Calculated properties

TaPd in Pm3̄m, No. 221; EAM (force field); total-energy difference E − E_P4/nmm 180.8 meV/atom
TiCo₂Ni in I4̄m2, No. 119; r2SCAN (remark: doubtful); net magnetization 0.59 Bohr magnetons per atom
BaPbAu₂As₂ in P3̄m1, No. 164, biaxial ε∥ = +0.8%, (112̄0) plane; LDA; density of states N(E) averaged over approximately EF ± 0.2 eV 0.173 states/eV per atom
Cs₂La₂SSe₃ in P3m1, No. 156; PBEsol; Debye characteristic temperature from elastic data 200.7 K
C₄H₈N₂O₂Se in P1̄, No. 2, biaxial ε∥ = -0.5%, (010) plane; AK13; calculated direct gap Eg,dir 2.893 eV
B20 RuGe in P213, +1.5% uniaxial strain along [001]; LDA; energy at which optical absorption first reaches 10 per micrometre 0.295 eV; reflectance at 589 nm 54.87 %; refractive index at a wavelength of 589 nm 4.513; k at 589 nm 3.099; refractive index at a wavelength of 193 nm 2.557; k at 193 nm 2.930
Nb₃Mo₅ in Imm2, No. 44; MS1; density of states N(E) averaged over approximately EF ± 0.2 eV 0.496 states/eV per atom
Sr₂AgO₂Cl in R3̄m, No. 166; DD-r2SCANH; calculated direct gap Eg,dir 5.464 eV; median photon energy of the optical transitions 10.53 eV
SrCa₂Cu₉ in R3̄m, No. 166, biaxial ε∥ = -3%, (0001) plane; EV93; density of states N(E) averaged over approximately EF ± 0.4 eV 0.448 states/eV per atom
C₄H₅NO₄S in P1̄, No. 2; MACE-MPA-0+D3(BJ) (machine-learned potential); cell volume per atom 10.7 Å³ per atom; vs measured: volume = 10.29 Å³/atom (150 K, diffraction)
RuMo3 in P21/m, at 3 GPa; r2SCAN; lattice parameter a 5.415 angstrom; b 2.735 angstrom; cell length c 8.202 angstrom; crystal density 10.63 g cm⁻³; avg. NN distance rNN 2.642 angstrom; d_min(Mo–first shell) 2.614 angstrom
Ti₃Ru₃C₄ in P3m1, No. 156; r2SCAN (remark: doubtful: the gap is so narrow that the bands may be crossed or inverted); calculated direct gap Eg,dir 0.218 eV